Within PBE0, LiAuCl₂ (P3m1, no. 156) is found to have a theoretical minimum direct band gap of 2.890 eV.
Within LAK, Ti3C2Al (P63/mmc) is found to have a DOS near E_F (about ±0.4 eV) of 0.286 states/eV per atom.
Within PBEsol, Ag₂MnGeSe₄ (I4̄2m, no. 121) (keeping the Ag₂MnGeTe₄ lattice) is found to have a highest spin moment of any atom of 4.220 μ_B.
Ta₂MoC₃ (C2/m, no. 12) was studied in PBEsol, where its volume equals 10.7 Å^3/atom.
Within WC, Ge₂SiN₄ (I4̄2d, no. 122) is found to have a theoretical minimum direct band gap of 2.416 eV.
Ga₃AlN₄ (P3m1, no. 156) (strained +2.4% in shear between [0001] and [11̄00]) was studied in CHGNet 0.3.0 (machine-learned potential), where its strain energy equals 1.263 meV atom⁻¹ and its shear stress equals 1.373 GPa.
Within PBE, cubic Mo₄GaSe₈ (-1.6% biaxial strain parallel to (001)) (remark: doubtful: the smearing may have much effect on the result) is found to have a total magnetic moment per atom of 0.08 Bohr magnetons per atom.
Within PBE, LuCoNiO₄ (R3m, no. 160) is found to have a calculated density of 7.267 g/cm³, a mean nearest-neighbor separation of 1.962 Å, an a of 3.384 Å, a unit cell dimension c of 24.65 Å and an avg. NN distance at the Ni site (5 neighbors) of 2.021 Å.
Within PBEsol, MgZnO₂ (Cm, no. 8) (+1.5% biaxial strain parallel to (001)) is found to have a volume of 12.0 Å^3/atom.
Within PBE, ErFe₄Si₂ (Pnnm, no. 58) is found to have a formation enthalpy of -0.48 eV/atom.
Within HSE06@PBE, SnHfSiO₆ (P2, no. 3) (+1% biaxial strain parallel to (001)) is found to have a theoretical band gap E_g of 5.05 eV.
ScZnGaO4 (R3m) (on the lattice of ScZnAlO4) was studied in LDA, where its electron effective mass equals 0.37 m₀.
Within PBE, Pb₂AsTaO₆ (Fm3̄m, no. 225) is found to have an electron effective mass of 0.31 m₀.
AgCuAu2Sn2 (Cmcm) (+2.4% biaxial strain in the (001) plane) was studied in PBEsol, where its DOS near E_F (about ±0.4 eV) equals 0.341 states/eV per atom and its ⟨σ_∥⟩ (tension positive) equals 3.324 GPa.
Sr₂CP₂Cl₂ (C2/m, no. 12) (-1% biaxial strain parallel to (001)) was studied in PET-OMat-S+D3(BJ) (machine-learned potential), where its volume equals 26.3 Å^3/atom.
Within LDA, NiAs-type AlAs is found to have a DOS near E_F (about ±0.2 eV) of 0.198 states/eV per atom, an average Fermi velocity of 6.616 10⁵ m/s and a ΔE relative to the WZ phase of 180.8 meV atom⁻¹.
EuLaB12 (P4/mmm) was studied in PBE+U, where its volume equals 10.3 Å^3/atom.
Within PW91, Ti₃Pt₃GeSi₂ (P6̄, no. 174) is found to have a formation enthalpy of -0.89 eV/atom.
Within LDA, PbBi₂SnO₆ (R3, no. 146) is found to have a Θ_D (elastic) of 180.0 K.
ZrSiC₂ (P3m1, no. 156) was studied in PBEsol (remark: doubtful), where its mean high-frequency relative permittivity equals 13.59 and its mean long-wavelength refractive index equals 3.686.
Within LDA, In₂TeSe (R3m, no. 160) (remark: doubtful) is found to have an isotropic shear modulus μ (Hill approximation) of 17.23 GPa, a modulus of elasticity (Hill average) of 44.08 GPa, a C11 of 65.79 GPa, a C12 of 23.12 GPa, a C13 of 19.91 GPa and a C33 of 47.01 GPa.
CdHgZn₂Te₄ (Cm, no. 8) was studied in PBEsol, where its theoretical band gap E_g equals 0.16 eV.
Within PBE, Ru₅Mo (P3̄m1, no. 164) is found to have a DOS near E_F (about ±0.4 eV) of 0.930 states/eV per atom.
TaNb₂VO₁₀ (Pm, no. 6) (-1.5% uniaxial strain parallel to [100]) was studied in r2SCAN+D3(BJ) (remark: doubtful), where its orientationally averaged effective hole mass (harmonic average) equals 2.231 m₀.
Within RPBE, SnCl₄ (C2/c, no. 15) (remark: doubtful: it includes the strain energy of another functional's geometry) is found to have a formation enthalpy of -0.83 eV/atom.
Within PBEsol, ScGaN₂ (Imma, no. 74) is found to have a formation enthalpy of -1.08 eV/atom.
MoPt (Pmma) was studied in PET-OMAD-S (machine-learned potential), where its formation enthalpy equals -0.36 eV/atom.
Experiment gives unstrained Si (Fd-3m) a volume of 20.02 Å³/atom (298 K, diffraction). 4H-Si (P63/mmc) (+3% biaxial strain in the (11-20) plane) was studied in PBEsol, where its volume equals 21.0 Å^3/atom.
B3 BeS was studied in PBE+SOC, where its electron effective mass equals 0.37 m₀.
Si4Ge3Sn (P3m1) was studied in PBEsol, where its a equals 3.992 Å, its unit cell dimension c equals 13.17 Å, its calculated density equals 4.101 g/cm³ and its mean nearest-neighbor separation equals 2.423 Å.
A sheet of Tl₄O₃ (under an in-plane biaxial strain of -1%) was studied in PBEsol, where its theoretical minimum direct band gap equals 1.256 eV.
Within r2SCAN, BaAl₂HfO₆ (P4/mmm, no. 123) is found to have a theoretical band gap E_g of 2.50 eV.